Calculated properties

Task: estimate the r²SCAN+rVV10 result for RhCu (space group Amm2).
Answer: atomic volume 12.7 A^3/atom

Q: What does DFT-r2SCAN give for CdGaAsTe (space group R3m)?
A: The wavenumber of the lowest-lying optical phonon at the Brillouin zone centre (negative if imaginary) is 38.02 cm-1.

Q: What does PET-MAD-S 1.6 (machine-learned potential) give for Mg<sub>2</sub>Cd<sub>2</sub>ZnSe<sub>5</sub> (space group Imm2)?
A: The wavenumber of the lowest-lying optical phonon at the Brillouin zone centre (negative if imaginary) is 38.78 cm-1, the orientation-averaged phonon thermal conductivity at 300 K is 6.875 W m⁻¹ K⁻¹ and the directionally averaged lattice thermal conductivity at 300 K without isotope scattering is 7.104 W m⁻¹ K⁻¹.

Task: estimate the rev-vdW-DF2 result for Sc8In (space group I4/mmm).
Answer: density of states within about 0.4 eV of the Fermi energy 1.704 states/eV per atom

Q: What does DFT-r2SCAN give for La<sub>2</sub>NiZn (space group Amm2) (under biaxial strain of +3% in the (001) plane, other dimensions fixed)?
A: The density of states within about 0.2 eV of the Fermi energy is 0.905 states/eV per atom, the ⟨v<sub>F</sub>⟩ is 2.416 10⁵ m/s, the E<sub>strain</sub> is 14.07 meV atom⁻¹ and the ⟨σ<sub>∥</sub>⟩ (tension positive) is 2.781 GPa.

Q: What does DFT-HSE06 give for NbTi2C2N (space group P3m1)?
A: The computed energy band gap is 0.00 eV.

Task: estimate the DFT-r2SCAN result for TeO3 (space group R-3c) (+0.8% biaxial strain in the (10-10) plane).
Answer: E<sub>strain</sub> 1.419 meV atom⁻¹ and ⟨σ<sub>∥</sub>⟩ (tension positive) 2.435 GPa

Task: estimate the DFT (LDA) result for Mn2FeZn (space group P4/mmm).
Answer: density of states within about 0.2 eV of the Fermi energy 0.973 states/eV per atom, ⟨v<sub>F</sub>⟩ 2.408 10⁵ m/s, spin polarization around the Fermi energy 21.69 % and largest atomic spin magnetic moment 1.989 μB

Task: estimate the DFT-PBEsol result for RbLiZnF<sub>6</sub> (space group P312) (remark: doubtful: a missing or small moment may come from starting with too little spin, or none).
Answer: computed energy band gap 0.00 eV

Task: estimate the PET-OMAD-S (machine-learned potential) result for HfZrVN2 (space group R3m).
Answer: bulk modulus B 213 GPa

Task: estimate the DD-RSH-CAM result for MgZn5S3Se3 (space group P3m1).
Answer: computed smallest direct gap 3.420 eV

Task: estimate the DFT-r2SCAN result for Cd<sub>3</sub>Zn<sub>4</sub>Se<sub>7</sub> (space group R3m) ((0001) plane strained biaxially by -2%).
Answer: computed smallest direct gap 1.141 eV

Measurements on SrPdSi3 (I4mm) find a Debye temperature of 359 K (polycrystal, calorimetric, low-temperature heat capacity).
Q: What does DFT-r2SCAN give for SrPdSi3 (space group I4mm)?
A: The C<sub>33</sub> is 152.0 GPa, the C<sub>44</sub> is 60.08 GPa, the Poisson's ratio from the Hill-averaged bulk and shear moduli is 0.286, the aggregate compressional wave velocity V<sub>P</sub> is 5.598 km s⁻¹, the polycrystalline transverse sound velocity is 3.064 km s⁻¹ and the elastic Debye temperature θ<sub>D</sub> is 383.7 K.

Q: What does DFT-PBEsol give for InCoF<sub>6</sub> (space group R-3)?
A: The net magnetization is 0.50 Bohr magnetons per atom.

Task: estimate the LAK result for Pb4S3Te (space group Cmmm).
Answer: atomic volume 30.4 A^3/atom

Task: estimate the HISS result for Ba2GaNbO6 (space group Fm-3m) (-3% biaxial strain in the (111) plane).
Answer: computed smallest direct gap 5.551 eV

Task: estimate the rMS-RPBEl result for ZrRuFeSn (space group F-43m) (+0.8% uniaxial strain along [110]).
Answer: atomic volume 16.0 A^3/atom

Task: estimate the DFT-r2SCAN result for Ir<sub>2</sub>Ni<sub>4</sub>In<sub>2</sub>BC (space group I4/mmm).
Answer: E<sub>form</sub> -0.10 eV per atom

Q: What does mTASK give for Rb2LiTeH (space group P4/mmm)?
A: The direction-averaged hole mass m<sub>h</sub> (harmonic mean) is 0.766 m₀.

Q: What does rev-vdW-DF2 give for PtZrSe<sub>3</sub>Te (space group P3m1)?
A: The density of states within about 0.2 eV of the Fermi energy is 0.188 states/eV per atom, the G<sub>VRH</sub> is 24.98 GPa, the Young's modulus E in the Hill approximation is 61.18 GPa, the C<sub>11</sub> is 118.2 GPa, the C<sub>12</sub> is 31.33 GPa and the C<sub>13</sub> is 18.75 GPa.

Task: estimate the optB88-vdW result for Sr<sub>3</sub>N<sub>2</sub> (space group R-3c).
Answer: atomic volume 23.0 A^3/atom

Q: What does DFT-PBEsol give for K<sub>6</sub>OTe<sub>2</sub> (space group Fm-3m)?
A: The E<sub>form</sub> is -1.03 eV per atom.

Task: estimate the HISS+SOC result for CaCdGe (space group P4/nmm).
Answer: computed energy band gap 0.00 eV

Q: What does PBEsol+D3(BJ) give for Mg<sub>3</sub>ZnSe<sub>4</sub> (space group P-43m)?
A: The direction-averaged hole mass m<sub>h</sub> (harmonic mean) is 0.414 m₀.